Simulation summary

According to DD-r²SCANH with spin-orbit coupling, chalcopyrite ZnSnP2 [I-42d] has a calculated band gap of 1.7 eV. Experimentally, it has a band gap of 1.67 eV (295 K, band-to-band photoluminescence).

At the HSE06 level, Sr3Co(CN)3 [No. 176] shows a calculated band gap of 1.7 eV.

At the HSE06 level, RhSbSe [No. 198] shows a calculated band gap of 1.2 eV.

At the HSE06 level, Ag2MgGeTe4 [No. 82] shows a calculated band gap of 1.1 eV.

According to r²SCAN, Zn2Si3O8 [No. 212] has a calculated band gap of 4.8 eV.

According to HSE06, Ga2SiTe [No. 122] has a calculated band gap of 1.4 eV.

According to HSE06, InGa2N3 [No. 36] has a calculated band gap of 2.1 eV.

At the an optimally tuned hybrid level, CaMgF4 [C2/c] shows a calculated band gap of 12.8 eV.

According to r²SCAN+rVV10, Sb5Se8 [No. 216] has a calculated band gap of 0.0 eV.

At the HSEsol level, Cd2Zn2TeSe3 [No. 5] shows a calculated band gap of 1.7 eV.

At the G0W0 with spin-orbit coupling level, double perovskite barium indium niobate shows a calculated band gap of 5.5 eV.

According to HSE06, wurtzite magnesium selenide [No. 186] has a calculated band gap of 3.7 eV. In experiments on MgSe (zinc blende, F-43m), the band gap is 4.05 eV (300 K).

At the r²SCAN+rVV10 level, Sc4Se3S [No. 166] shows a calculated band gap of 0.0 eV.

At the r²SCAN level, MgZrAg [No. 129] shows a calculated band gap of 0.0 eV.

At the HSE06 level, NaCd2InTe4 [I-42m] shows a calculated band gap of 1.8 eV.

According to G0W0 with spin-orbit coupling, orthorhombic perovskite yttrium scandate has a calculated band gap of 7.1 eV. In experiments on YScO3 (phase not stated), the band gap is 5.8 eV (film, co-sputtered on Ge).

According to HSE06, YHfCoAs2 [No. 186] has a calculated band gap of 0.3 eV.

At the DD-r²SCANH with spin-orbit coupling level, Ba2SrTi3O9 [No. 35] shows a calculated band gap of 3.8 eV.

According to r²SCAN, Cs4Rb2O [No. 11] has a calculated band gap of 0.0 eV.

According to HSE06, imiterite (Ag2HgS2) has a calculated band gap of 1.4 eV.

According to DD-r²SCANH with spin-orbit coupling, NbSbO5 [No. 9] has a calculated band gap of 5.3 eV.

At the r²SCAN+rVV10 level, MgAlH5 [No. 20] shows a calculated band gap of 3.9 eV.

At the r²SCAN level, CdGa4Sb4Se [No. 8] shows a calculated band gap of 0.4 eV.

According to HSE06, GdV2O4 [No. 141] has a calculated band gap of 1.4 eV.

At the HSE06 level, Sn3O4 [P21/c] shows a calculated band gap of 2.8 eV. When Sn3O4 (P21/c) is measured, the band gap is 2.61 eV (nanostructure, diffuse reflectance).

According to HSE06, SrSn3Se4 [No. 221] has a calculated band gap of 0.0 eV.

According to HSE06, BaSrCoN2 [No. 12] has a calculated band gap of 1.5 eV.

At the HSEsol level, Mg4Mo2O9 [No. 15] shows a calculated band gap of 1.7 eV.

At the r²SCAN+rVV10 level, In3AsP2 [No. 44] shows a calculated band gap of 0.7 eV.

At the r²SCAN+U level, ZnCo2O4 [Fd-3m] shows a calculated band gap of 2.6 eV. Experimentally, ZnCo2O4 (Fd-3m) has an optical gap of 2.26 eV (film, optical transmission).

According to HSE06, AgIn3As2Te2 [P-4m2] has a calculated band gap of 0.4 eV.

At the HSE06 level, beta-PrZnPO [No. 166] (remark: 4f levels left out) shows a calculated band gap of 2.0 eV.